First-principles data

When Si (diamond cubic, Fd-3m) is measured, the highest zone-centre phonon is 520 cm⁻¹ (single crystal, micro-Raman). According to DFT-PBEsol, Si-III (remark: without LO-TO splitting) has a highest optical phonon frequency at Γ of 455 cm-1. As measured, unstrained MnO (antiferromagnetic, rhombohedrally distorted rocksalt, Fm-3m) has a highest zone-centre phonon of 292 cm⁻¹ (single crystal, 5 K, far-infrared reflectivity). At the MACE-MPA-0 (machine-learned potential) level, MnO (manganese oxide) [P63mc, hexagonal] (using the CdO cell parameters) (remark: without LO-TO splitting) shows a highest optical phonon frequency at Γ of 281 cm-1. At the rVV10 level, Ag2TeI6 [P-31m] (remark: without LO-TO splitting) shows a highest optical phonon frequency at Γ of 134 cm-1. At the DFT-PBEsol level, CaIrP (calcium iridium phosphide) [P-6m2, hexagonal] (remark: without LO-TO splitting) shows a highest optical phonon frequency at Γ of 380 cm-1. At the DFT-PBEsol level, ScAlPAs [R3m, rhombohedral] (remark: without LO-TO splitting) shows a highest optical phonon frequency at Γ of 415 cm-1. At the DFT (r2SCAN) level, Ba2H2O2ClBr [P3m1, trigonal] (using the Sr2H2O2ClBr cell parameters) (remark: without LO-TO splitting) shows a highest optical phonon frequency at Γ of 3801 cm-1. At the MACE-MPA-0 (machine-learned potential) level, the Ba-Ag-Sn compound BaAgSn [P63/mmc, hexagonal] (remark: without LO-TO splitting) shows a highest optical phonon frequency at Γ of 121 cm-1. At the DFT (r2SCAN) level, SnIrF6 (tin iridium fluoride) [R-3, rhombohedral] (remark: without LO-TO splitting) shows a highest optical phonon frequency at Γ of 493 cm-1. According to PET-OMat-S (machine-learned potential), ordered GaP0.8Sb0.2 [R3m, rhombohedral] (remark: without LO-TO splitting) has a highest optical phonon frequency at Γ of 360 cm-1. At the hybrid DFT (HSE06) level, Y2ScInN4 (yttrium scandium indium nitride) [Pmmm, orthorhombic] (remark: without LO-TO splitting) shows a highest optical phonon frequency at Γ of 615 cm-1. At the DFT (r2SCAN) level, the Ta-Cr-Mn-Re compound Ta2CrMn2Re [C2/m, monoclinic] (remark: doubtful; without LO-TO splitting) shows a highest optical phonon frequency at Γ of 380 cm-1. At the PET-OMat-S (machine-learned potential) level, the Rh-Ir compound RhIr7 [Fm-3m, cubic] (remark: without LO-TO splitting) shows a highest optical phonon frequency at Γ of 208 cm-1. At the PBEsol+D3 level, AsSeCl [P3m1, trigonal] (remark: without LO-TO splitting) shows a highest optical phonon frequency at Γ of 281 cm-1. According to DFT-PBEsol, CrB3 (chromium boride) [R-3m, rhombohedral] (remark: without LO-TO splitting) has a highest optical phonon frequency at Γ of 1006 cm-1. According to DFT (r2SCAN), ZnHg7SSe7 [P3m1] (remark: without LO-TO splitting) has a highest optical phonon frequency at Γ of 256 cm-1. Experimentally, unstrained ZnTe (zinc blende, F-43m) has a highest zone-centre phonon of 177 cm⁻¹ (single crystal, 300 K, off-resonance Raman). According to DFT-PBEsol, ZnTe (zinc telluride) (+3% [110]/[001] shear strain) (remark: without LO-TO splitting) has a highest optical phonon frequency at Γ of 184 cm-1.